Simulation summary

Q: What does DFT-r2SCAN give for orthorhombic AlWTiHf₂N₅ (Imm2)?
A: The average volume per atom is 10.3 Å^3/atom.

Q: What does DFT-PBEsol give for rhombohedral SrCaO₂ (R3̄m) (+2% biaxial strain parallel to (0001))?
A: The computed min. direct gap is 3.467 eV.

Task: estimate the PET-OMAD-S (machine-learned potential) result for Au5Ag4Bi (P3m1).
Answer: elastic stiffness coefficient c11 112.3 GPa, elastic stiffness coefficient c12 112.4 GPa, elastic stiffness coefficient c13 85.35 GPa, elastic stiffness coefficient c33 100.6 GPa and elastic stiffness coefficient c44 6.67 GPa

Task: estimate the r²SCAN+D3(BJ) result for CaYAu2Sn2 (P-3m1).
Answer: average volume per atom 23.6 Å^3/atom

Task: estimate the DFT-PBEsol result for hexagonal Ti₅Sn₃ (P6₃/mcm).
Answer: ΔEf -0.43 eV per atom

Task: estimate the DFT-r2SCAN result for Ba4P2S (Fd-3m).
Answer: average volume per atom 42.4 Å^3/atom

Q: What does TPSS give for hexagonal Hf₄C₂AsS (P6̄m2)?
A: The mean density of states in a window of roughly ±0.2 eV centred on EF is 0.336 states/eV per atom.

Task: estimate the DFT-PBEsol result for monoclinic Mg₂Ge₂P₃As (Pm) (-3% strain along the [001] axis, no transverse cell relaxation).
Answer: computed band gap 0.00 eV

Task: estimate the DFT-r2SCAN result for cubic MgScIr₄ (F4̄3m) (-1% uniaxial strain parallel to [111]).
Answer: mean density of states in a window of roughly ±0.2 eV centred on EF 0.844 states/eV per atom, strain energy per atom 1.517 meV/atom and σ (uniaxial, tension positive) -2.987 GPa

Experiment gives Fe3Ge (hexagonal kagome, Mn3Sn type, P63/mmc) an ordered moment of 2 μB (for Fe).
Q: What does DFT (LDA) give for epsilon-Fe₃Ge (moments aligned ↑↑↓↓)?
A: The mean density of states in a window of roughly ±0.4 eV centred on EF is 1.205 states/eV per atom, the largest single-site spin moment (m_max) is 1.765 μ_B and the ΔE vs. the FM-start solution is 48.87 meV per Fe atom.

Q: What does DFT-PBEsol give for tetragonal Hf₃VFe₄ (P4/mmm)?
A: The mean density of states in a window of roughly ±0.2 eV centred on EF is 0.701 states/eV per atom, the electron spin polarization in an energy window around EF is 50.24 %, the largest single-site spin moment (m_max) is 0.702 μ_B, the magnetocrystalline anisotropy K per atom (K > 0 for an easy axis) is 0.009 meV/atom, the MAE density (easy axis if positive) is 0.109 MJ/m³ and the orbital moment of the most magnetic element is 0.009 μ_B.

Task: estimate the HSE06+D3(BJ) result for triclinic C₆H₆N₂O₂Te (P1̄).
Answer: computed band gap 2.97 eV

Q: What does PBE0 give for triclinic C₆H₁₀N₄O (P1̄)?
A: The computed band gap is 5.84 eV.

Task: estimate the DFT (LDA) result for orthorhombic Li₂HgGeS₂Se₂ (Fmm2) (+1% biaxial strain parallel to (001)) (remark: doubtful).
Answer: hole conductivity effective mass (directional harmonic mean) 1.072 m₀

Task: estimate the DFT (LDA) result for Zn4SnTe4Se (Cm) (remark: doubtful: it includes the strain energy of another functional's geometry).
Answer: ΔEf -0.30 eV per atom

Task: estimate the DFT-r2SCAN result for hexagonal LiTaTe₂ (P6₃/mmc).
Answer: minimum optical phonon frequency ω_min at the Γ point (imaginary modes negative) 31.13 cm^-1

Q: What does DFT-r2SCAN give for Sr3GeO5 (P-43m)?
A: The effective mass of electrons is 0.40 m₀.

Q: What does DFT-PBEsol give for tetragonal VAu₃ (I4/mmm) (remark: not the ground state; without LO-TO splitting)?
A: The highest optical phonon frequency at Γ is 188 cm^-1.

Measurements on Au3Mg (Cmcm) find a volume of 16.92 Å³/atom (diffraction).
Q: What does DFT-r2SCAN give for tetragonal Au₃Mg (I4/mmm)?
A: The average volume per atom is 17.3 Å^3/atom.

Task: estimate the DFT-PBEsol result for Cs2RbSbF6 (I4/m).
Answer: ΔEf -2.62 eV per atom

Q: What does rVV10 give for tetragonal TaMnPd₆ (P4/mmm)?
A: The minimum optical phonon frequency ω_min at the Γ point (imaginary modes negative) is 79.13 cm^-1.

Task: estimate the DFT-r2SCAN result for tetragonal Ti₅Co₄Al (P4/mmm) (remark: doubtful).
Answer: mean density of states in a window of roughly ±0.2 eV centred on EF 0.703 states/eV per atom and electron spin polarization in an energy window around EF 33.96 %

Q: What does PET-OMAD-S (machine-learned potential) give for Sc2PdSi2 (C2/m) (+1.2% uniaxial strain along [001])?
A: The average volume per atom is 17.0 Å^3/atom.

Task: estimate the PET-OMAD-S (machine-learned potential) result for LaAuSbBi (Pmm2) (-3% uniaxial strain along [001], other dimensions held).
Answer: strain energy per atom 6.791 meV/atom and σ (uniaxial, tension positive) -2.857 GPa

Q: What does rigid-ion Morse (force field) give for tetragonal SrCu₂O₂ (I4₁/amd) (ε_biax = +1.5% in the (110) plane, all other strains zero) (remark: doubtful: it relaxed to a cell whose proportions differ from the given one's by over 8%)?
A: The strain energy per atom is 3.329 meV/atom and the average in-plane stress (tensile positive) is 2.477 GPa.

Task: estimate the DFT-r2SCAN result for monoclinic Sn₄PbHgSe₆ (C2/m).
Answer: average volume per atom 27.0 Å^3/atom

Q: What does DFT-r2SCAN give for orthorhombic mercury(II) metavanadate (HgV₂O₆) (Amm2) (remark: doubtful)?
A: The hole conductivity effective mass (directional harmonic mean) is 2.232 m₀.

Task: estimate the MACE-MPA-0+D3(BJ) (machine-learned potential) result for orthorhombic Cs₄Ag₂AsSb (Amm2).
Answer: ΔEf -0.35 eV per atom

Q: What does PET-OMat-S (machine-learned potential) give for orthorhombic ZnGaNO (Pca2₁) (-1.5% uniaxial strain parallel to [100])?
A: The average volume per atom is 12.0 Å^3/atom.

Q: What does DD-r²SCANH give for Fr3KBr4 (Cmmm) (+3% uniaxial strain along [010])?
A: The computed band gap is 6.65 eV.

Q: What does rev-vdW-DF2 give for monoclinic HfV₂Se₆ (C2/m)?
A: The average volume per atom is 21.5 Å^3/atom.

Q: What does DFT-PBEsol give for BaNaBiTe3 (P21/m)?
A: The average volume per atom is 33.6 Å^3/atom.